Computed values

| crystal | space group | system | method | remark | result | measured |
|---|---|---|---|---|---|---|
| ZnSnAsSb | R3m | neutral As vacancy, 28-atom cell, from the pure elements | PBE+D3(BJ) | doubtful: it includes the strain energy of another functional's geometry | E_f 1.32 eV | - |
| Ni2TlS2(101) surface | #139 | 7.1 Å film | DFT (r2SCAN) | - | surface energy 0.43 J/m² | - |
| monoclinic Ga2S3(010) surface | - | 9.8 Å film | AM05 | - | ionization potential 5.93 eV | - |
| PtS | P42/mmc | - | vdW-DF2 | - | volume 21.0 Å3/atom | volume = 18.36 Å³/atom (diffraction) |